Calculations on CoBa2SbO6 (space group P4/mbm) with r2SCAN+U yield an atomic volume of 14 Å³ per atom.
With r2SCAN, we obtain for H2SiO2 (space group R-3m) an atomic volume of 13 Å³ per atom.
Calculations on WCoHgMgO6 (space group P1) with r2SCAN+U yield an atomic volume of 13 Å³ per atom.
With r2SCAN, we obtain for IrRe (space group Pmma) (spin-unpolarized) an atomic volume of 14 Å³ per atom.
Calculations on Ga2Mn2Mo (space group I4/mmm) with r2SCAN yield an atomic volume of 15 Å³ per atom.
Calculations on PtSc2B (space group R-3m) with r2SCAN yield an atomic volume of 17 Å³ per atom.
With PBE, we obtain for PbHgCs2 (space group Cmcm) an atomic volume of 50 Å³ per atom.
Calculations on CuYBaTe3 (space group Cmcm) with PBE yield an atomic volume of 32 Å³ per atom. Experiment gives it a volume of 30.44 Å³/atom (diffraction).
With r2SCAN+U, we obtain for FeLiF4 (space group Cmmm) an atomic volume of 11 Å³ per atom.
Calculations on CuOsCoTi3 (space group P3m1) with r2SCAN yield an atomic volume of 14 Å³ per atom.
Calculations on PdAsSe (space group P213) with PBE yield an atomic volume of 20 Å³ per atom. Experimentally, PdAsSe (P213) has a volume of 18.87 Å³/atom (diffraction).
With r2SCAN+rVV10, we obtain for Al3O3N (space group Pm-3m) an atomic volume of 8 Å³ per atom.